Computed values

LDA run on LaB6 in Pm-3m finished: Poisson's ratio from the Hill-averaged bulk and shear moduli = 0.200, polycrystalline P-wave velocity = 8.762 km/s, S-wave velocity of the polycrystalline material = 5.363 km/s, Debye temperature from elastic constants = 821.9 K [experiment: Poisson's ratio = 0.2, Debye temperature = 885 K]
r²SCAN run on cubic BAs in F-43m, cubic finished: Poisson's ratio from the Hill-averaged bulk and shear moduli = 0.136, empirical-model Hv = 20.75 GPa, polycrystalline P-wave velocity = 7.927 km/s, S-wave velocity of the polycrystalline material = 5.144 km/s, Debye temperature from elastic constants = 702.0 K [experiment: Poisson's ratio = 0.22 (cubic), microindentation hardness = 19 GPa (sphalerite, approximate value), Debye temperature = 800 K (zincblende)]
r²SCAN run on ordered AlSb0.75P0.25 in P-43m, cubic finished: Poisson's ratio from the Hill-averaged bulk and shear moduli = 0.261, empirical-model Hv = 5.371 GPa, polycrystalline P-wave velocity = 5.327 km/s, S-wave velocity of the polycrystalline material = 3.030 km/s, Debye temperature from elastic constants = 334.2 K
PBE+D3(BJ) run on La3Sn in Pm-3m, cubic finished: Poisson's ratio from the Hill-averaged bulk and shear moduli = 0.259, polycrystalline P-wave velocity = 3.387 km/s, S-wave velocity of the polycrystalline material = 1.931 km/s, Debye temperature from elastic constants = 204.4 K
GGA-PBEsol run on antiperovskite Sc3BIn finished: Poisson's ratio from the Hill-averaged bulk and shear moduli = 0.219, polycrystalline P-wave velocity = 6.038 km/s, S-wave velocity of the polycrystalline material = 3.620 km/s, Debye temperature from elastic constants = 439.6 K
GGA-PBE run on cubic ZrO2 finished: Poisson's ratio from the Hill-averaged bulk and shear moduli = 0.305, polycrystalline P-wave velocity = 7.854 km/s, S-wave velocity of the polycrystalline material = 4.159 km/s, Debye temperature from elastic constants = 621.1 K [experiment: Poisson's ratio = 0.32 (cubic, ceramic, cubic form); ZrO2 (phase not stated): longitudinal speed of sound = 7020 m/s (ceramic, sample density 5.70 g/cm3), transverse speed of sound = 3660 m/s (ceramic, sample density 5.70 g/cm3)]
r²SCAN run on BaCaTi2O6 in Fm-3m, cubic finished: Poisson's ratio from the Hill-averaged bulk and shear moduli = 0.239, polycrystalline P-wave velocity = 8.268 km/s, S-wave velocity of the polycrystalline material = 4.844 km/s, Debye temperature from elastic constants = 696.1 K
WC run on gray tin (Sn) finished: Poisson's ratio from the Hill-averaged bulk and shear moduli = 0.280, empirical-model Hv = 3.324 GPa, polycrystalline P-wave velocity = 3.599 km/s, S-wave velocity of the polycrystalline material = 1.990 km/s, Debye temperature from elastic constants = 200.9 K [experiment: Debye temperature = 210 K (gray); Sn (I41/amd): Poisson's ratio = 0.36, transverse speed of sound = 1.67 km/s (298 K); Sn (bct, I41/amd): Vickers hardness = 5 kgf/mm² (annealed); Sn (white, I41/amd): longitudinal speed of sound = 3.3 km/s (298 K)]